DFT results

| compound | symmetry | case | functional | remark | result | measured |
|---|---|---|---|---|---|---|
| cubic ZrC | - | (110) face, 11.6 Å film | DFT-PBE | doubtful: it includes the strain energy of another functional's geometry | γ_surf 3.3 J/m2 | ZrC (Fm-3m): mean surface energy 0.9 J/m² |
| MnCoF₄ | Cmmm, no. 65 | - | DFT (r2SCAN) | not the ground state | calculated Eg 1.5 eV | - |
| Rh₂CoNiTi₃Al | Amm2, no. 38 | - | DFT (LDA) | doubtful: it includes the strain energy of another functional's geometry | E_f -0.6 eV atom⁻¹ | - |
| In4GaAs2Bi3 | I-4m2 | (100) surface, 4.6 Å film | DFT (LDA) | doubtful: it includes the strain energy of another functional's geometry | γ_surf 0.4 J/m2 | - |
| galena (PbS) | - | (001) face, 14.8 Å film | HSE06@PBE | - | electron affinity (EA) 3.4 eV | PbS (Fm-3m): electron affinity 4.6 eV (300 K) |
| ordered Ga₀.₅Al₀.₅P₀.₅Sb₀.₅ | R3m, no. 160 | substitutional Mg on the Al site, 1 in 7 | DFT-PBEsol | - | energy of substitution 0.5 eV | - |
| LuFe₂ | Fd3̄m, no. 227 | - | DFT-PBEsol | - | density of states within about 0.4 eV of the Fermi energy 0.902 states/eV per atom; electron spin polarization in an energy window around EF -0.40 %; largest single-site spin moment (m_max) 1.633 μB | ordered moment 1.7 μB (C15 cubic Laves, for Fe, neutron diffraction) |
| TaWMoN₃ | R3, no. 146 | neutral Mo on the Ta site, 24-atom cell, from the pure elements | MACE-MPA-0 (machine-learned potential) | - | ΔEf 1.4 eV | - |
| ordered W₀.₅Mo₀.₅Se₀.₅Te₀.₅S | P3m1, no. 156 | - | HSE06@PBE | - | calculated Eg 1.0 eV | - |
| ordered Cs₀.₂₅K₀.₇₅I₀.₂₅Br₀.₇₅ | Pm3̄m, no. 221 | neutral Cs vacancy, 32-atom cell | DFT (r2SCAN) | - | average outward breathing displacement of the defect's nearest neighbours -0.029 Å; max. displacement of host atoms 0.066 Å | - |
| GeSb2Se2Te2 | Cm | sheet, 1 layer | DFT-PBE | doubtful | ionization energy 5.6 eV | - |
| TiSi₃O₈ | Immm, no. 71 | substitutional N on the O site (site 2 of 3), 1 in 24 | DFT-PBEsol | - | net magnetic moment of the simulation cell (spin only) 1 μB | - |
| ordered AlAs₀.₅P₀.₅ | P3m1, no. 156 | (112̄0) face, 9.8 Å film | HSE06@PBE | - | ionization energy 6.0 eV | - |
| Ga₂Se₃ | P6₁22, no. 178 | (0001) face, 12.8 Å film | DFT-PBEsol | - | calculated Eg (direct) 1.046 eV | bulk Ga2Se3 (α, sphalerite, F-43m): smallest direct gap 2.1 eV |
| bct In | - | - | DFT (LDA) | - | bulk elastic modulus 48 GPa | bulk modulus 41.1 GPa (tetragonal, 298 K) |
| YSc₂AlN₄ | P1, no. 1 | - | DFT-PBEsol | - | calculated Eg 0.5 eV | - |
| Sn2S2SeTe | P3m1 | - | PBE+D3(BJ) | - | density of states within about 0.4 eV of the Fermi energy 0.257 states/eV per atom | - |
| ordered In₀.₅Ga₀.₅S₀.₅Se₀.₅ | P6̄m2, no. 187 | substitutional P on the S site, 1 in 8 | PBE+D3(BJ) | - | a-axis length 3.818 Å; c 15.97 Å; avg. dopant–NN distance (3 neighbors) 2.362 Å; ΔV_atom/V_atom -0.917 % | - |
| Pb₃STe₂ | I4/mmm, no. 139 | (100) face, 11.1 Å film | r2SCANh | doubtful: the step to a band edge, which was taken from another method's bands, may not hold here | electron affinity (EA) 4.2 eV | - |
| Ta₃CN₂ | Amm2, no. 38 | (010) face, 4.6 Å film | DFT-PBEsol | - | WF 4.4 eV | - |
| In2NP | Pmn21 | (100) surface, 7.6 Å film | PET-OMat-S+D3(BJ) (machine-learned potential) | - | γ_surf 0.9 J/m2 | - |
| Heusler LiAg2Sn | Fm-3m | (110) surface, 4.6 Å film | DFT-PBEsol | - | mean NN distance 2.771 Å; vertical distance between the film's topmost and bottommost nuclei 2.891 Å; shortest interatomic distance 2.760 Å | - |
| In2Ga2AlAs5 | R3m | neutral Al-on-In antisite (site 1 of 2), 40-atom cell, from the pure elements | DFT (LDA) | doubtful: it includes the strain energy of another functional's geometry | ΔEf -0.3 eV | - |
| MoN | P6₃/mmc, no. 194 | neutral N self-interstitial, 32-atom cell | DFT-PBEsol | - | density of states within about 0.4 eV of the Fermi energy 0.375 states/eV per atom | - |
| HfSSe | - | neutral Se on the S site (site 1 of 3) in a sheet, 27-atom cell | hybrid DFT (HSE06) | - | calculated largest gap near EF 1.365 eV; calculated HOMO-LUMO energy gap ΔEHL 1.365 eV | - |
| NbMo2S3Se3 | P3m1 | neutral S-on-Mo antisite (site 1 of 2), 36-atom cell | PBE+D3(BJ) | doubtful | density of states within about 0.4 eV of the Fermi energy 0.387 states/eV per atom | - |
| Li₂HfF₆ | P3̄1m, no. 162 | (112̄0) face, 5.0 Å film | DFT-PBE | - | ionization energy 8.5 eV | - |
| ordered Ba₀.₅Sr₀.₅TiO₃ | Amm2, no. 38 | - | DFT-PBEsol | - | a-axis length 3.928 Å; b 7.867 Å; c 7.971 Å | - |
| CaF₂ | Fm3̄m, no. 225 | neutral Ca vacancy, 24-atom cell, Ca-rich | optB88-vdW | - | ΔEf 14.5 eV | - |
| HfZr2Ti2N5 | Cm | neutral Ti vacancy (site 1 of 2), 30-atom cell, from the pure elements | PET-MAD-S 1.6 (machine-learned potential) | - | ΔEf 2.6 eV | - |
| ordered Ba₀.₅Ca₀.₅ZrO₃ | Fm3̄m, no. 225 | - | rigid-ion Morse (force field) | - | mean atomic volume 14 Å^3/atom | - |
| HfZrN2 | R-3m | (10-10) surface, 4.6 Å film | DFT (r2SCAN) | - | density of states within about 0.2 eV of the Fermi energy 0.291 states/eV per atom | - |